Simulation summary

trigonal Hg3CsAs2 (space group P-3m1); r²SCAN; ω_max(Γ) without LO-TO splitting 198 1/cm; frequency of the lowest-lying optical mode -8 1/cm
LiGaS2 (space group Pna21); r²SCAN; ω_max(Γ) without LO-TO splitting 401 1/cm; wavenumber of the most intense Raman band in the 120–400 cm⁻¹ region 278 1/cm; dS/dΩ of the strongest Raman line within 120–400 cm⁻¹ 399.7 10⁻⁹ per cm and steradian; Raman efficiency summed over all non-longitudinal modes between 120 and 400 cm⁻¹ 727.6 10⁻⁹ per cm and steradian; integrated intensity of the strongest Raman peak between 120 and 400 cm⁻¹ relative to the whole spectrum 53 %
Ba2Y5Mg6 (space group I4/mmm); r²SCAN; ω_max(Γ) without LO-TO splitting 222 1/cm; frequency of the lowest-lying optical mode 31 1/cm; ν(Ba) for oscillation in unison with its own images 59 1/cm
cubic PdLi2Ge (space group F-43m); r²SCAN; ω_max(Γ) without LO-TO splitting 418 1/cm; frequency of the lowest-lying optical mode 152 1/cm; r.m.s. frequency √⟨ω²⟩ of the vibrational modes 270 1/cm
orthorhombic In3TlAu3La (space group Pmm2); r²SCAN; ω_max(Γ) without LO-TO splitting 157 1/cm; frequency of the lowest-lying optical mode 24 1/cm; ν(La) for oscillation in unison with its own images 57 1/cm
hexagonal Cu3BaLi4 (space group P-62m); r²SCAN; ω_max(Γ) without LO-TO splitting 399 1/cm; frequency of the lowest-lying optical mode 39 1/cm; ν(Ba) for oscillation in unison with its own images 43 1/cm
tetragonal ReAgO4 (space group I41/a); r2SCAN+rVV10; ω_max(Γ) without LO-TO splitting 955 1/cm; wavenumber of the most intense Raman band in the 700–1400 cm⁻¹ region 949 1/cm; dS/dΩ of the strongest Raman line within 700–1400 cm⁻¹ 3202.6 10⁻⁹ per cm and steradian; Raman efficiency summed over all non-longitudinal modes between 700 and 1400 cm⁻¹ 3526.1 10⁻⁹ per cm and steradian; integrated intensity of the strongest Raman peak between 700 and 1400 cm⁻¹ relative to the whole spectrum 56 % [measured: highest zone-centre phonon = 943 cm⁻¹ (powder, Raman)]
RbPd2As2 (space group C2/m); r2SCAN+rVV10; ω_max(Γ) without LO-TO splitting 234 1/cm
ZrSn(BO3)2 (space group R-3); r²SCAN; ω_max(Γ) without LO-TO splitting 1236 1/cm; wavenumber of the most intense Raman band in the 120–400 cm⁻¹ region 363 1/cm; dS/dΩ of the strongest Raman line within 120–400 cm⁻¹ 122.5 10⁻⁹ per cm and steradian; Raman efficiency summed over all non-longitudinal modes between 120 and 400 cm⁻¹ 168.7 10⁻⁹ per cm and steradian; integrated intensity of the strongest Raman peak between 120 and 400 cm⁻¹ relative to the whole spectrum 22 %
tetragonal Be5Sr2P7 (space group P-4m2); r²SCAN; ω_max(Γ) without LO-TO splitting 580 1/cm; frequency of the lowest-lying optical mode 41 1/cm; ν(Sr) for oscillation in unison with its own images 55 1/cm
tetragonal VLaO4 (space group I41/amd); r²SCAN; ω_max(Γ) without LO-TO splitting 883 1/cm; wavenumber of the most intense Raman band in the 120–400 cm⁻¹ region 375 1/cm; dS/dΩ of the strongest Raman line within 120–400 cm⁻¹ 286.2 10⁻⁹ per cm and steradian; Raman efficiency summed over all non-longitudinal modes between 120 and 400 cm⁻¹ 548.1 10⁻⁹ per cm and steradian; integrated intensity of the strongest Raman peak between 120 and 400 cm⁻¹ relative to the whole spectrum 26 % [measured: VLaO4 (monazite, P21/c): highest zone-centre phonon = 881 cm⁻¹ (infrared)]
orthorhombic LiIO2F2 (space group Imma); r2SCAN+rVV10; ω_max(Γ) without LO-TO splitting 840 1/cm; dS/dΩ of the strongest Raman line within 120–400 cm⁻¹ 39.6 10⁻⁹ per cm and steradian; Raman efficiency summed over all non-longitudinal modes between 120 and 400 cm⁻¹ 175.2 10⁻⁹ per cm and steradian; integrated intensity of the strongest Raman peak between 120 and 400 cm⁻¹ relative to the whole spectrum 2 %